Computed values

compound & space group & system & theory & remark & result & lab value \\
\hline
Be$_2$F$_3$I & Cm & - & HSE06+D3 & - & lattice parameter along the a axis 11.63 angstrom; unit cell dimension b 4.628 angstrom; unit-cell edge length c 4.776 angstrom; volumetric mass density 2.772 g cm⁻³; avg. NN distance r$_{NN}$ 1.700 angstrom; conventional unit-cell parameter β 109.8 degrees & - \\
C10H14N4NiO10 & P-1 & - & rVV10 & - & lattice parameter along the a axis 6.503 angstrom; unit cell dimension b 7.461 angstrom; unit-cell edge length c 8.399 angstrom; volumetric mass density 1.854 g cm⁻³; avg. NN distance r$_{NN}$ 1.159 angstrom; distance from carbon to the closest atom in its first coordination shell 1.088 angstrom & a = 6.289, b = 8.31, c = 8.462 Å (296 K, X-ray diffraction, on the paper's own axes) \\
AuCu$_2$Al & F-43m & - & r2SCAN+rVV10 & - & electronic DOS in a window of about ±0.2 eV centered on the Fermi energy 0.249 states/eV per atom; average electron speed at the Fermi level 12.82 10⁵ m/s & - \\
Ga$_4$B$_3$As$_7$ & R3m & - & DFT (PBEsol) & - & heat of formation 0.02 eV/atom & - \\
Sc$_4$TaP$_5$ & Immm & - & SevenNet-l3i5 (machine-learned potential) & - & volume 18.0 Å³/atom & - \\
CrGeAl2 & I4/mmm & - & BEEF-vdW & - & magnetic moment 0.00 μ_B/atom & - \\
Ta3ZnN & Cmcm & at 6 GPa & HISS & - & calculated band gap E$_g$ 0.00 eV & - \\
CrTe2 & Pnnm & +0.5% biaxial strain in the (001) plane & DFT (r2SCAN) & not the ground state & magnetic moment 0.00 μ_B/atom & unstrained CrTe2 (P-3m1): saturation moment per atom 0.5667 μB \\
HfTi7B4N4 & Cm & on the lattice of HfSn7B4N4 & DFT (r2SCAN) & doubtful: a control may not isolate what it is meant to, or may not be quite as described & avg. NN distance r$_{NN}$ 2.022 angstrom; mean first-shell distance at the Ti site 2.222 angstrom & - \\
Sc3Pb7 & Cmmm & - & DFT (PBEsol) & - & volume 25.7 Å³/atom & - \\
Ga$_2$TiO$_5$ & Cmcm & - & DFT (LDA) & - & m$_e$* 1.33 m₀ & - \\
MgSc$_2$Ge$_2$ & P4/mbm & - & SCAN & doubtful: it includes the strain energy of another functional's geometry & heat of formation -0.78 eV/atom & - \\
Mg$_2$HfZrRh$_2$Ga$_2$ & P-4m2 & P-4m2 order with 33% unlike pairs & r2SCAN+rVV10 & doubtful: it includes the strain energy of another functional's geometry & relative energy taking the P-4m2 atomic ordering with 100% unlike-species pairs as zero 29.06 meV/atom & - \\
AgGa$_2$S$_3$Br & Cm & - & DFT (LDA) & - & calculated lowest direct band-gap energy E$_{dir}$ 1.154 eV & - \\
carbon dioxide-I & - & at 1 GPa & SevenNet-l3i5+D3(BJ) (machine-learned potential) & - & volume 13.4 Å³/atom & CO2 (Pa-3) at ambient pressure: volume 14.82 Å³/atom (150 K, diffraction) \\
VNbO$_4$ & Cmm2 & spins up-up-down & DFT (PBEsol) & - & avg. NN distance r$_{NN}$ 1.954 angstrom & - \\